| crystal | space group | case | functional | remark | result | observed |
|---|---|---|---|---|---|---|
| ThSbTe | P4/nmm | +0.5% biaxial strain in the (001) plane | LDA | - | density of states within about 0.2 eV of the Fermi energy 0.466 states/eV per atom | - |
| Al4CuNi | P4/mmm | - | PBE | - | atomic volume 16 Å³/atom | - |
| Zr2Pb2N3F3 | Pmmm | at 15 GPa | PET-OMat-S (machine-learned potential) | - | atomic volume 14 Å³/atom | - |
| Hf3CN2 | C2/m | C2/m order with 44% unlike pairs | SevenNet-0 (machine-learned potential) | - | E − E(C2/m order, 50% unlike pairs) -0.381 meV/atom | - |
| AlCo2Ru | Fm-3m | - | MACE-MPA-0 (machine-learned potential) | - | atomic volume 13 Å³/atom | - |
| Ba3HfTi2O9 | Cmmm | +2% uniaxial strain along [100], other dimensions held | PBE | - | computed bandgap 1.9 eV | - |
| V2LaLiO7 | I-4m2 | +3% uniaxial strain along [110] | PBEsol | - | energy relative to the unstrained structure 6.291 meV/atom; uniaxial stress σ (positive in tension) 5.784 GPa | - |
| InAlSb2 | P-4m2 | -0.75% biaxial strain in the (001) plane | MACE-MPA-0 (machine-learned potential) | - | energy relative to the unstrained structure 0.637 meV/atom; direction-averaged in-plane stress σip (positive for tension) -0.417 GPa | - |
| AlAg2Co | P3m1 | at 15 GPa | PBEsol | - | atomic volume 13 Å³/atom | - |
| GaInZnTe4 | C2 | +3% biaxial strain in the (001) plane, other dimensions held | r2SCAN | - | mh* (harmonic average over directions) 0.261 m_0; direction-averaged in-plane stress σip (positive for tension) 2.026 GPa | - |
| PbCu2GeS4 | I-4 | -2.4% biaxial strain in the (001) plane | PET-MAD-S 1.6 (machine-learned potential) | - | energy relative to the unstrained structure 3.831 meV/atom; direction-averaged in-plane stress σip (positive for tension) -1.209 GPa | - |
| ordered InTe0.5S0.5 | Fdd2 | - | LDA | doubtful: it includes the strain energy of another functional's geometry | formation energy -0.4 eV per atom | - |
| Nb4HfC5 | R-3m | -1.2% biaxial strain in the (0001) plane | vdW-DF-C09 | doubtful | density of states within about 0.2 eV of the Fermi energy 0.274 states/eV per atom | - |
| ordered Sn0.75Ge0.25O2 | C2/m | +3% biaxial strain in the (001) plane, other dimensions held | PBEsol | - | mean nearest-neighbour (NN) spacing 2.010 angstrom; shortest Sn nearest-neighbour distance 2.067 angstrom; longest Sn–neighbour distance in the first coordination sphere 2.130 angstrom | - |
| ordered Sn0.4375Si0.5625 | R3m | - | GFN1-xTB (tight binding) | - | atomic volume 26 Å³/atom | - |
| IrSe2 | P-3m1 | - | LDA | - | atomic volume 19 Å³/atom | IrSe2 (Pnma): volume 19.35 Å³/atom (diffraction) |